{"compound": "CrSbO3", "space_group": "R3c", "method": "PBE+U", "largest spin moment on one atom [μB]": 2.920}
{"compound": "NaAgCuF4", "space_group": "#7", "system": "sheared by +6.75% between the [010] and [001] axes", "method": "PBEsol+U", "largest spin moment on one atom [μB]": 0.748}
{"compound": "NiAs2O6", "space_group": "#162", "system": "(0001) in-plane biaxial strain of +1%", "method": "LDA+U", "largest spin moment on one atom [μB]": 1.815, "experimental value": "unstrained NiAs2O6 (P-31m): ordered moment 2.11 μB (for Ni)"}
{"compound": "potassium hexachloromolybdate(IV)", "space_group": "#225", "method": "PBEsol", "remark": "doubtful", "largest spin moment on one atom [μB]": 1.610}
{"compound": "Li5VF8", "space_group": "#65", "method": "r2SCAN", "largest spin moment on one atom [μB]": 1.850}
{"compound": "CrIn2O4", "space_group": "Fd-3m", "method": "PBEsol", "remark": "not the ground state", "largest spin moment on one atom [μB]": 2.874}
{"compound": "LiFe2IO6", "space_group": "#162", "method": "PBE+U", "largest spin moment on one atom [μB]": 4.240}
{"compound": "TiV2NbSe8", "space_group": "#35", "method": "PBEsol", "remark": "doubtful", "largest spin moment on one atom [μB]": 0.892}
{"compound": "MgCo4O8", "space_group": "#160", "method": "PBEsol", "largest spin moment on one atom [μB]": 2.683}
{"compound": "NiFBr", "space_group": "#160", "method": "LDA", "largest spin moment on one atom [μB]": 1.429}
{"compound": "Ti10Co3Sb3", "space_group": "#189", "method": "PBE", "largest spin moment on one atom [μB]": 0.000}
{"compound": "CdFeNi4O8", "space_group": "#216", "method": "r2SCAN", "largest spin moment on one atom [μB]": 3.900}
{"compound": "Fe2Se3O9", "space_group": "P63/m", "system": "+3% uniaxial strain along [0001], other dimensions held", "method": "mBJ", "remark": "not the ground state", "largest spin moment on one atom [μB]": 4.160}
{"compound": "MgZnMn3O8", "space_group": "#186", "method": "r2SCAN", "largest spin moment on one atom [μB]": 2.910}
{"compound": "Mn3CoNi4", "space_group": "Cmmm", "system": "-0.8% biaxial strain in the (001) plane", "method": "PBE", "largest spin moment on one atom [μB]": 3.401, "energy relative to the unstrained cell [meV/atom]": 1.539, "mean in-plane stress, positive in tension [GPa]": -2.363}
{"compound": "La2TiNiO6", "space_group": "#225", "method": "LAK", "largest spin moment on one atom [μB]": 1.662, "experimental value": "La2TiNiO6 (P21/c): ordered moment 2.05 μB (for Ni, 1.5 K, neutron powder diffraction)"}
{"compound": "4H-barium manganite", "system": "(11-20) in-plane biaxial strain of -1.5%", "method": "PBEsol", "remark": "not the ground state", "largest spin moment on one atom [μB]": 2.368, "energy relative to the unstrained cell [meV/atom]": 5.473, "mean in-plane stress, positive in tension [GPa]": -4.646, "experimental value": "BaMnO3 (P63cm): ordered moment 1.31 μB (for Mn, at 1.7 K, by neutron diffraction, on a powder)"}
{"compound": "Ba4SrCr5O14", "space_group": "P-3m1", "method": "PBE+U", "largest spin moment on one atom [μB]": 2.870}
{"compound": "Ba2MnB6O12", "space_group": "#148", "method": "PBE+U", "largest spin moment on one atom [μB]": 4.660}
{"compound": "SrTi3O6", "space_group": "#123", "method": "PBE+U", "largest spin moment on one atom [μB]": 1.799}
{"compound": "LiPrTl2", "space_group": "#166", "method": "PBE", "largest spin moment on one atom [μB]": 2.176}
{"compound": "Co2CrCGe", "space_group": "#63", "method": "PBE", "largest spin moment on one atom [μB]": 1.660}
{"compound": "Ni3ZnNb2O9", "space_group": "#158", "method": "PBE+U", "largest spin moment on one atom [μB]": 1.780}
{"compound": "rutile nickel fluoride", "system": "(001) in-plane biaxial strain of -0.8%", "method": "PBE+U", "largest spin moment on one atom [μB]": 1.767, "experimental value": "unstrained NiF2 (tetragonal, P42/mnm): ordered moment 2 μB (for Ni, 23 K)"}